DFT results

compound  space group  system  method  remark  result  experiment
PbTi$_4$O$_9$  C2  -  HSE06  -  theoretical bandgap energy 4.3 eV  -
Fr$_8$ZrSnTe$_8$  Amm2  -  PET-MAD-S 1.6 (machine-learned potential)  -  lowest zone-center optical phonon frequency (negative if imaginary) 11.84 cm-1  -
Bi$_2$O$_2$ClBr  -  ultrathin sheet, +1% biaxial strain in its plane  LDA  -  theoretical bandgap energy 2.3 eV  -
ordered Na$_{0.8}$Li$_{0.2}$I  R$\bar{3}$m  +2% biaxial strain in the (11-20) plane  PBEsol  -  electron effective mass 0.27 mₑ  -
W2RuPt  P4/mmm  -  HSE06  -  average Fermi velocity 8.551 10⁵ m/s  -
C$_{18}$H$_{16}$N$_2$O$_4$  P$\bar{1}$  at 3 GPa  PET-OMat-S+D3(BJ) (machine-learned potential)  -  average volume per atom 8 Å3/atom  C18H16N2O4 (P-1) at ambient pressure: volume = 9.92 Å³/atom (293 K, diffraction)
Ca$_2$CN$_2$H$_2$  P$\bar{3}$m1  -  PBEsol  -  elastic modulus C$_{13}$ 40.32 GPa; elastic modulus C$_{33}$ 134.8 GPa; elastic modulus C$_{44}$ 9.13 GPa; VRH Poisson's ratio 0.351; v$_L$ (polycrystal) 6.381 km/s; v$_t$ (polycrystal) 3.057 km/s  -
InAl$_4$AsSb$_4$  Imm2  -  r²SCAN  -  E$_{form}$ -0.3 eV/atom  -
Y$_2$InGa$_2$P$_5$  I4mm  -  MACE-MPA-0 (machine-learned potential)  without LO-TO splitting  highest Γ-point phonon frequency 347 cm-1  -
Cu3Au-type TiIr$_3$  -  at 2 GPa  SCAN  -  average volume per atom 14 Å3/atom  TiIr3 (Pm-3m) at ambient pressure: volume = 14.21 Å³/atom (diffraction)
HfTaAl  P6$_3$/mmc  -  vdW-DF  -  E$_{form}$ -0.2 eV/atom  -
ZnHg$_4$Se$_2$Te$_3$  I$\bar{4}$m2  -  LDA  -  lowest zone-center optical phonon frequency (negative if imaginary) 22.95 cm-1  -
ordered Sn$_{2.5}$Si$_{0.5}$Pb$_2$  Cm  -  optB88-vdW  -  E$_{form}$ 0.2 eV/atom  -
m-HfO$_2$  -  -  LDA  -  theoretical bandgap energy 3.8 eV  band gap = 5.8 eV (monoclinic)
Li7TaO6  R3  +1% biaxial strain in the (10-10) plane, other dimensions held  HSE06  -  theoretical minimum direct band gap 6.320 eV; directionally averaged hole effective mass (harmonic mean) 1.164 mₑ; strain energy 1.139 meV/atom; average in-plane normal stress (+ tensile, − compressive) 2.423 GPa  -
Y2NiPdAs2  Pmc21  -0.8% uniaxial strain along [010]  r²SCAN  -  density of states within about 0.4 eV of the Fermi energy 0.365 states/eV per atom; strain energy 0.498 meV/atom; axial stress under uniaxial loading (tensile positive) -1.148 GPa  -
Pb$_3$ZrTi$_2$O$_9$  Pm  -  r²SCAN  -  lattice parameter along the a axis 5.837 Å; lattice parameter b 3.981 Å; c lattice constant 8.983 Å; density 7.843 g/cm³; mean nearest-neighbor separation 2.026 Å; β (conventional cell) 105.0 deg  -
Na$_2$AuGaF$_6$  C2/m  -  PET-MAD-S 1.6 (machine-learned potential)  -  average volume per atom 14 Å3/atom  -
NaCl-type ThN  -  -  rVV10  -  elastic modulus C$_{44}$ 74.67 GPa; VRH Poisson's ratio 0.285; v$_L$ (polycrystal) 5.016 km/s; v$_t$ (polycrystal) 2.750 km/s; θ$_D$^el 349.4 K  Debye temperature = 284 K (calorimetric)
TiPd$_3$Au$_2$  Cmmm  -  r²SCAN+rVV10  -  E$_{form}$ -0.5 eV/atom  -
MnCoF$_6$  R$\bar{3}$  -  CHGNet 0.3.0 (machine-learned potential)  -  bulk elastic modulus 29 GPa  -
PtCo$_3$Ga$_4$  R3  spins ferromagnetic  SOGGA  -  magnetization M 0.2 μB/atom  -
Rh2O3(II)-type Fe$_2$O$_3$  Pbcn  -1.5% biaxial strain in the (100) plane  r²SCAN  -  first-shell Fe bond distance (max.) 2.215 Å; perpendicular strain ε$_⊥$ along the (100) normal 1.743 %  -
TiMn2Fe5  I4/mmm  at 10 GPa  MACE-MPA-0 (machine-learned potential)  -  average volume per atom 11 Å3/atom  -